Calculated properties

NbSiAs in P4/nmm by r2SCAN meta-GGA (remark: doubtful: it includes the strain energy of another functional's geometry) -> energy of formation -0.65 eV per atom
FeTeSe in Pmn21 by DFT (PBE) -> bulk modulus 106 GPa
Y2C, (11-20)-oriented slab, ca. 7 Å thick, outermost yttrium exchanged for scandium by DFT (PBEsol) -> density of states within about 0.2 eV of the Fermi level 1.053 states/eV per atom
Ag2CO3 in P21/m, (001) surface, 9.8 Å film by HSE06@PBE -> electron affinity 4.88 eV
C in Fmmm by rev-vdW-DF2 -> volume 8.8 Å³ per atom [expt.: volume 8.74 Å³/atom (diffraction)]
(110) AlZnMn2 surface in P4/mmm, 5.8-Å-thick slab by DFT (PBE) -> net moment 1.55 μB per atom
sylvanite (AgAuTe4), Sb_Ag defect, substituted fraction x = 1/4 by r2SCAN+rVV10 (remark: doubtful: this method may have relaxed the cell to another structure than the given one) -> substitution energy 0.75 eV
NaSbTe2 in R-3m, (11-20) surface, 4.4 Å film by DFT-LDA (remark: doubtful: it includes the strain energy of another functional's geometry) -> surface energy 0.31 J/m²
(11-20) Fe2SeTe surface in P-6m2, 3.9-Å-thick slab by DFT (PBEsol) -> density of states within about 0.2 eV of the Fermi level 1.436 states/eV per atom, spin polarisation near the Fermi level -47.58 %, largest spin moment on one atom 1.369 μB
BP in P63/mmc, ultrathin sheet, 2-layer-thick film by vdW-DF-C09 -> electron affinity 5.05 eV
GeSi5N8 in Pm, C_N defect (site 6 of 8), substituted fraction x = 1/24 by PBE+D3(BJ) -> net spin moment of the cell 1 μB, largest spin moment on one atom 0.355 μB
(100) SnGe2 surface in C2/m, hydrogen-terminated film, 18.9 Å thick by DFT (PBEsol) -> distance between the film's outermost nuclei other than H 16.65 Å, shortest distance between two atoms other than H 2.445 Å